{"compound": "BaMgAsCl", "space_group": "P4/nmm", "method": "MACE-MPA-0 (machine-learned potential)", "volume [Å³/atom]": 28.9}
{"compound": "delta-SnAu", "method": "PBEsol", "density of states within about 0.2 eV of the Fermi level [states/eV per atom]": 0.329, "mean Fermi velocity [10⁵ m/s]": 11.50}
{"compound": "L12 Pd3Sc", "method": "PBE", "energy of formation [eV/atom]": -0.84}
{"compound": "NiGeAs", "space_group": "F-43m", "method": "MACE-MPA-0 (machine-learned potential)", "lowest optical phonon at the zone centre (negative if imaginary) [cm⁻¹]": 144.9}
{"compound": "TiCuPt", "space_group": "F-43m", "method": "PBE", "net moment [μB/atom]": 0.31}
{"compound": "HfCoNiSi2", "space_group": "F222", "system": "F222 order", "method": "PBEsol", "volume [Å³/atom]": 13.1}
{"compound": "Al2Ni9Nb", "space_group": "P4/mmm", "method": "PBE", "volume [Å³/atom]": 11.6}
{"compound": "orthorhombic barium metatitanate", "system": "at 5 GPa", "method": "PBEsol", "lowest optical phonon at the zone centre (negative if imaginary) [cm⁻¹]": -49.45, "mean electronic relative permittivity": 6.464, "long-wavelength refractive index (mean over directions)": 2.542, "expt.": "BaTiO3 (P4mm) at ambient pressure: electronic permittivity = 5.76 (approximate, square of visible refractive index 2.4); BaTiO3 (orthorhombic, Amm2) at ambient pressure: refractive index = 2.395 (at 589 nm, least principal value)"}
{"compound": "Zn4CdS5", "space_group": "R3m", "method": "PET-OMat-S (machine-learned potential)", "remark": "without LO-TO splitting", "top optical phonon [cm-1]": 332}
{"compound": "NiCoGe2", "space_group": "Pmc21", "system": "-1% uniaxial strain along [010]", "method": "MACE-MPA-0 (machine-learned potential)", "energy relative to the unstrained cell [meV/atom]": 0.371, "uniaxial stress, positive in tension [GPa]": -0.882}
{"compound": "TiZrBa2O6", "space_group": "P4/mmm", "system": "-2% biaxial strain in the (110) plane", "method": "r²SCAN", "mean electron mass [m_e]": 0.67}
{"compound": "cubic germanium(II) telluride", "method": "PBEsol", "remark": "doubtful: the gap is so narrow that the bands may be crossed or inverted", "calculated smallest direct gap [eV]": 0.093}
{"compound": "NbTaMgO6", "space_group": "P-421m", "system": "+3% biaxial strain in the (100) plane", "method": "HSE06", "calculated smallest direct gap [eV]": 3.799}
{"compound": "NaBiHf2O6", "space_group": "R3", "method": "PBEsol", "lowest optical phonon at the zone centre (negative if imaginary) [cm⁻¹]": 105.0}
{"compound": "NiCdSeTe", "space_group": "R3m", "method": "PET-OMat-S (machine-learned potential)", "volume [Å³/atom]": 25.7}
{"compound": "MgPb2S2Se", "space_group": "P-3m1", "system": "+2% biaxial strain in the (0001) plane", "method": "SevenNet-l3i5 (machine-learned potential)", "volume [Å³/atom]": 25.4}
{"compound": "delta-tungsten monocarbide", "method": "PBE", "volume [Å³/atom]": 10.5, "expt.": "volume = 10.38 Å³/atom (diffraction)"}
{"compound": "zirconium diphosphide (ZrP2)", "space_group": "Pnma", "method": "PBE", "lattice constant a [Å]": 6.504, "lattice constant b [Å]": 3.520, "lattice constant c [Å]": 8.803, "density [g/cm³]": 5.047, "mean distance to the nearest neighbour [Å]": 2.602, "shortest distance from Zr to its first shell of neighbours [Å]": 2.714, "expt.": "a = 6.505, b = 3.517, c = 8.757 Å (diffraction, on the paper's own axes), density = 5.098 g/cm³ (X-ray)"}
{"compound": "Mn2SrBaO6", "space_group": "P-6m2", "system": "spins alternating (0001) planes", "method": "PBE", "largest spin moment on one atom [μB]": 2.532}
{"compound": "Ga3In2As5", "space_group": "R3m", "system": "-0.75% biaxial strain in the (0001) plane", "method": "PBEsol", "strain normal to the (0001) plane [%]": 0.398}
{"compound": "HGaO2", "space_group": "Pnnm", "method": "MACE-MPA-0 (machine-learned potential)", "energy relative to the Pmn21 structure [meV/atom]": 9.82}
{"compound": "NbVCN", "space_group": "P3m1", "method": "PBE", "density of states within about 0.2 eV of the Fermi level [states/eV per atom]": 0.673, "mean Fermi velocity [10⁵ m/s]": 2.720}
{"compound": "Ti2Na2Sb2O", "space_group": "I4/mmm", "method": "MACE-MPA-0 (machine-learned potential)", "volume [Å³/atom]": 20.5, "expt.": "volume = 20.40 Å³/atom (diffraction)"}
{"compound": "hcp palladium", "system": "at 4.5 GPa", "method": "r²SCAN", "volume [Å³/atom]": 14.7, "expt.": "Pd (Fm-3m) at ambient pressure: volume = 14.71 Å³/atom (diffraction)"}
{"compound": "Mo2GeC", "space_group": "P-4m2", "method": "PBEsol", "calculated band gap [eV]": 0.00}
{"compound": "WMoCSi", "space_group": "P3m1", "system": "-1% biaxial strain in the (0001) plane", "method": "PBEsol", "density of states within about 0.2 eV of the Fermi level [states/eV per atom]": 0.376, "mean Fermi velocity [10⁵ m/s]": 4.300, "energy relative to the unstrained cell [meV/atom]": 4.407, "mean in-plane stress, positive in tension [GPa]": -5.196}
{"compound": "Bi5AsSe3Te3", "space_group": "P3m1", "method": "LDA", "volume [Å³/atom]": 29.3}
{"compound": "AlCu2Ni", "space_group": "R-3m", "method": "LAK", "density of states within about 0.2 eV of the Fermi level [states/eV per atom]": 0.629, "mean Fermi velocity [10⁵ m/s]": 4.209}
{"compound": "AlTaB4", "space_group": "Pmmm", "method": "MACE-MPA-0 (machine-learned potential)", "shear modulus (Hill average) [GPa]": 144.6, "Young's modulus (Hill average) [GPa]": 369.7}
{"compound": "omega-columbium", "method": "SCAN", "density of states within about 0.2 eV of the Fermi level [states/eV per atom]": 0.934, "mean Fermi velocity [10⁵ m/s]": 4.818}
{"compound": "strontium hafnium selenide (SrHfSe3)", "space_group": "P4mm", "method": "PBE", "calculated smallest direct gap [eV]": 1.066}
{"compound": "Hg2Cd2S2TeSe", "space_group": "Pm", "system": "+2.4% uniaxial strain along [001]", "method": "PBE", "longest distance from Se to its first shell of neighbours [Å]": 2.751, "mean transverse strain [%]": -0.823}